Computed values

* Co3Ag [No. 44]: PBEsol volume 12.0 Å³/atom
* MoSiC2 [No. 156], +1.6% biaxial strain in the (0001) plane: PBE volume 12.0 Å³/atom
* LiNbO3-type manganese(II) titanate, at 8 GPa: r2SCAN volume 10.3 Å³/atom [expt.: MnTiO3 (R-3) at ambient pressure: volume = 10.89 Å³/atom (diffraction)]
* In3GaBi4 [No. 215]: CHGNet 0.3.0 (machine-learned potential) volume 38.5 Å³/atom
* Li2VNbO6 [Fm-3m]: r2SCAN volume 11.1 Å³/atom
* lead metastannate [No. 38], -3% uniaxial strain along [001]: PBE volume 14.0 Å³/atom [expt.: unstrained PbSnO3 (Fd-3m): volume = 15.39 Å³/atom (diffraction)]
* LaAl4 [No. 139]: PBE volume 21.3 Å³/atom
* Cd4S3Se [No. 25], +1.6% biaxial strain in the (001) plane: MACE-MPA-0 (machine-learned potential) volume 27.4 Å³/atom
* monoclinic nickel(II) tungstate, -0.75% biaxial strain in the (001) plane: PBE volume 10.8 Å³/atom [expt.: unstrained NiWO4 (P2/c): volume = 10.65 Å³/atom (diffraction)]
* Ti3GeO8 [No. 8]: MACE-MPA-0+D3(BJ) (machine-learned potential) volume 11.8 Å³/atom
* WMoN2 [No. 9], -3% biaxial strain in the (001) plane: PBEsol volume 9.6 Å³/atom
* stannous oxide [No. 186]: LDA volume 19.2 Å³/atom [expt.: SnO (P4/nmm): volume = 17.48 Å³/atom (diffraction)]
* zinc-blende cadmium selenide, +0.5% uniaxial strain along [110]: rVV10 volume 30.1 Å³/atom [expt.: unstrained CdSe (P63mc): volume = 28.05 Å³/atom (diffraction)]
* MgCd3Te4 [No. 8], +2.4% biaxial strain in the (010) plane: LDA volume 34.3 Å³/atom
* MgSn3O4 [Pmm2]: PBE+D3(BJ) volume 17.4 Å³/atom
* IrAuZn2Ge2 [No. 160]: PBEsol volume 17.6 Å³/atom